DFT results

Within PBE+D3(BJ), monoclinic ordered Si1.5Ge1.5N4 (space group Pm) is found to have a theoretical band gap of 3.3 eV.
A sheet of Nb3Se2S4 (space group P1) (1 layer) was studied in PBE+D3(BJ), where its density of states within about 0.2 eV of the Fermi level equals 0.868 states/eV per atom.
Within r2SCAN+rVV10, a neutral S vacancy (site 2 of 2) in Mo4S2Se3Te3 (space group P3m1) (36-atom cell) (remark: doubtful) is found to have a net spin moment of the cell of 0.146 μB and a largest spin moment on one atom of 0.044 μB.
C-site N (NC) (site 5 of 8) in 24R-silicon carbide (space group R3m) (x_N = 4.17%) was studied in PBEsol, where its lattice constant a equals 3.075 Å, its lattice constant c equals 60.25 Å, its mean distance from the doped site to its 4 nearest neighbours equals 1.908 Å and its change in volume per atom equals -0.475 %.
Within PBE, a neutral Ge vacancy (site 1 of 2) in Ge5SiN8 (space group I-4) (28-atom cell) is found to have a net spin moment of the cell of 4.001 μB and a largest spin moment on one atom of 0.487 μB.
A neutral vacancy on the O sublattice (VO) in rhombohedral magnesium oxide (MgO) (space group R-3m) (-2.4% biaxial strain in the (111) plane, 32-atom supercell) was studied in HSE06, where its theoretical widest gap near the Fermi level equals 4.304 eV and its theoretical gap between filled and empty levels equals 4.304 eV. Experimentally, undoped MgO (magnesia, Fm-3m) has a band gap of 7.8 eV.
A (010)-oriented surface of orthorhombic CoCuGaAs (cobalt copper gallium arsenide) (space group Pmn2_1) (t_film = 5.8 Å) was studied in PET-OMat-S (machine-learned potential), where its surface energy equals 1.4 J/m².
monoclinic intermetallic CoAl7 (space group C2/m) was studied in EAM (force field), where its volume equals 15 Å³ per atom.
Within r2SCAN+rVV10, trigonal SnPt2S6 (tin platinum sulfide) (space group P-31m) is found to have a volume of 21 Å³ per atom.
A (010)-oriented surface of orthorhombic K2CuAs (potassium copper arsenide) (space group Cmcm) (t_film = 7.6 Å) was studied in PBE+D3, where its theoretical band gap equals 0.0 eV.
Within PBE, orthorhombic gadolinium scandate(100) (t_film = 5.8 Å) is found to have a surface energy of 1.1 J/m².
Within HSE06@PBE, a (010)-oriented surface of orthorhombic InGaAlAs3 (indium gallium aluminum arsenide) (space group Imm2) (t_film = 4.2 Å) is found to have an electron affinity of 3.6 eV.
Within LDA, Sc-site Zn (ZnSc) in rhombohedral ScAl5N6 (scandium aluminum nitride) (space group R3) (1 out of 4) is found to have a net spin moment of the cell of 0.996 μB and a largest spin moment on one atom of 0.218 μB.
Within revPBE, triclinic Ag2AuC6N6Rb3 (space group P-1) (remark: doubtful) is found to have a hole mass (harmonic mean over directions) of 3.008 m_e.
The (110) surface of CoCuAl (space group F-43m) (9.7 Å film) was studied in PBEsol (remark: doubtful: the run may have ended in a false, metastable or unconverged electronic or spin state), where its spin polarisation near the Fermi level equals -44.13 %.
Within HSE06, B1 aluminum nitride is found to have a theoretical smallest direct gap of 7.204 eV. In the lab, AlN (F-43m) shows a smallest direct gap of 5.93 eV (film, spectroscopic ellipsometry).
Within PBE, tetragonal CHf4N2(100) (space group I-4m2) (t_film = 9.0 Å) is found to have a theoretical band gap of 0.0 eV.
trigonal intermetallic Pt2Al3 (space group P-3m1) was studied in PBEsol, where its formation energy equals -1.0 eV per atom. Experimentally, it has a formation enthalpy of -475 kJ/mol (quoted from the de Boer and Pretorius compilations).
hexagonal C2CrMo3N2(11-20) (space group P-6m2) (t_film = 5.6 Å) was studied in PBE (remark: doubtful), where its work function equals 4.1 eV.
Within r2SCAN, cubic ordered KMg0.5Zn0.5F3 (space group Fm-3m) (remark: doubtful: it includes the strain energy of another functional's geometry) is found to have a formation energy of -3.2 eV per atom.
Within LDA, rhombohedral ordered Na0.5Li0.5TaO3 (space group R3) is found to have a theoretical band gap of 3.3 eV.
Zn-site Li (LiZn) (site 1 of 3) in 6H-zinc selenide (1 out of 18) was studied in PBEsol, where its lattice constant a equals 3.979 Å, its lattice constant c equals 19.55 Å, its mean distance from the doped site to its 4 nearest neighbours equals 2.465 Å and its change in volume per atom equals -0.101 %.
InGa2Al2As5 (space group R3m) was studied in PET-OMat-S+D3(BJ) (machine-learned potential), where its formation energy equals -0.3 eV per atom.
rhombohedral ordered In0.6Ga0.4As0.6Sb0.4(11-20) (space group R3m) (t_film = 8.8 Å) was studied in SCAN (remark: doubtful: it includes the strain energy of another functional's geometry), where its surface energy equals 0.5 J/m².